Simulation summary

Within MACE-MPA-0 (machine-learned potential), CuIn2SnO6 [P-6m2] (remark: without LO-TO splitting) is found to have an ω_max(Γ) of 590 cm⁻¹.
Ta2O5 [Cmmm] (+1% biaxial strain in the (001) plane) was studied in PBEsol (remark: without LO-TO splitting), where its ω_max(Γ) equals 811 cm⁻¹.
fcc ErH2 was studied in SevenNet-l3i5 (machine-learned potential) (remark: without LO-TO splitting), where its ω_max(Γ) equals 1199 cm⁻¹.
Within PET-OMat-S+D3(BJ) (machine-learned potential), hexagonal ZnS (remark: without LO-TO splitting) is found to have an ω_max(Γ) of 336 cm⁻¹. As measured, ZnS (F-43m) has a highest zone-centre phonon of 278 cm⁻¹ (at 16 K, by Raman scattering).
Within PET-OMat-S (machine-learned potential), YAlN2 [R3m] (remark: without LO-TO splitting) is found to have an ω_max(Γ) of 690 cm⁻¹.
Within r2SCAN, wurtzite GaN (on the lattice of AlN) (remark: without LO-TO splitting) is found to have an ω_max(Γ) of 782 cm⁻¹. In experiments on unstrained GaN (P63mc), the highest zone-centre phonon is 692 cm⁻¹ (300 K, inelastic x-ray scattering).
Within MACE-MPA-0 (machine-learned potential), LiTiCo6C2 [P4/mmm] (remark: without LO-TO splitting) is found to have an ω_max(Γ) of 638 cm⁻¹.
Within GFN1-xTB (tight binding), wurtzite InN [P6_3mc] (+2.25% shear strain between [11-20] and [0001]) (remark: without LO-TO splitting) is found to have an ω_max(Γ) of 432 cm⁻¹. Experiment gives InN (F-43m) a highest zone-centre phonon of 457 cm⁻¹ (film, Raman scattering).
PtZnSi [F-43m] was studied in SevenNet-l3i5 (machine-learned potential) (remark: without LO-TO splitting), where its ω_max(Γ) equals 185 cm⁻¹.
Within PBEsol, ordered Si0.5Ge0.5 [P6_3mc] (-1.5% biaxial strain in the (11-20) plane) (remark: without LO-TO splitting) is found to have an ω_max(Γ) of 491 cm⁻¹. When Si0.5Ge0.5 (diamond-type random alloy, Fd-3m) is measured, the highest zone-centre phonon is 490 cm⁻¹ (film, 300 K, Raman scattering).
InAlN2 [P3m1] (-2% biaxial strain in the (0001) plane) was studied in PBE (remark: without LO-TO splitting), where its ω_max(Γ) equals 712 cm⁻¹.
An atomically thin sheet of GaS (-1.2% biaxial strain in its plane) was studied in RPBE (remark: without LO-TO splitting), where its ω_max(Γ) equals 357 cm⁻¹.
Within Tersoff (force field), GeSi2 [P-3m1] (-2.4% uniaxial strain along [1-100]) (remark: without LO-TO splitting) is found to have an ω_max(Γ) of 525 cm⁻¹.
Within PBEsol, SrAlSn [P-6m2] (remark: without LO-TO splitting) is found to have an ω_max(Γ) of 321 cm⁻¹.
SnSi3 [P3m1] was studied in PBEsol (remark: without LO-TO splitting), where its ω_max(Γ) equals 457 cm⁻¹.
Within SevenNet-l3i5 (machine-learned potential), AgCrTe2 [R3m] (+3% biaxial strain in the (0001) plane, other dimensions held) (remark: without LO-TO splitting) is found to have an ω_max(Γ) of 183 cm⁻¹.
VMoN2 [P-3m1] (+3% biaxial strain in the (0001) plane) was studied in CHGNet 0.3.0 (machine-learned potential) (remark: without LO-TO splitting), where its ω_max(Γ) equals 508 cm⁻¹.
Sb2Se8I [I422] was studied in PET-OMat-S (machine-learned potential) (remark: without LO-TO splitting), where its ω_max(Γ) equals 168 cm⁻¹.
TiO2 [P42/mnm] (on the lattice of SnO2) was studied in PBEsol (remark: without LO-TO splitting), where its ω_max(Γ) equals 621 cm⁻¹. Measurements on unstrained TiO2 (rutile, P42/mnm) find a highest zone-centre phonon of 826 cm⁻¹ (B2g, highest Raman-active mode).
Within SevenNet-0 (machine-learned potential), BC8 Ge (at 2 GPa) (remark: without LO-TO splitting) is found to have an ω_max(Γ) of 198 cm⁻¹. Measurements on Ge (diamond, Fd-3m) at ambient pressure find a highest zone-centre phonon of 300.6 cm⁻¹ (Raman).
Within PET-OMat-S (machine-learned potential), SnWO5 [Pm] (remark: without LO-TO splitting) is found to have an ω_max(Γ) of 842 cm⁻¹.
SnBi [I-4m2] was studied in PET-OMat-S (machine-learned potential) (remark: without LO-TO splitting), where its ω_max(Γ) equals 75 cm⁻¹.
In2Al2PSbAs2 [C2] was studied in PET-OMAD-S (machine-learned potential) (remark: without LO-TO splitting), where its ω_max(Γ) equals 406 cm⁻¹.
Within PBE, InGaPBi [R3m] (remark: without LO-TO splitting) is found to have an ω_max(Γ) of 304 cm⁻¹.
Al3PAs2 [I-4m2] was studied in MACE-MPA-0 (machine-learned potential) (remark: without LO-TO splitting), where its ω_max(Γ) equals 400 cm⁻¹.
Within PBE, ordered TiSi0.5Ge0.5 [P2/m] (+3% biaxial strain in the (001) plane, other dimensions held) (remark: without LO-TO splitting) is found to have an ω_max(Γ) of 297 cm⁻¹.
Within r2SCAN, RuCuAl [P3m1] (at 9 GPa) (remark: without LO-TO splitting) is found to have an ω_max(Γ) of 378 cm⁻¹.
ordered Ti0.5Hf0.5Si2 [F222] was studied in MACE-MPA-0 (machine-learned potential) (remark: without LO-TO splitting), where its ω_max(Γ) equals 334 cm⁻¹.
cubic RbCdF3 [Pm-3m] was studied in PBEsol (remark: without LO-TO splitting), where its ω_max(Γ) equals 411 cm⁻¹.
Within PET-OMat-S (machine-learned potential), BaPb2P2 [P-3m1] (remark: without LO-TO splitting) is found to have an ω_max(Γ) of 274 cm⁻¹.
Within SevenNet-l3i5 (machine-learned potential), CoNi2TiAl4 [Pmmm] (remark: without LO-TO splitting) is found to have an ω_max(Γ) of 405 cm⁻¹.
Within PBEsol, YAlO3 [R-3c] (+3.38% shear strain between [0001] and [1-100]) (remark: without LO-TO splitting) is found to have an ω_max(Γ) of 765 cm⁻¹.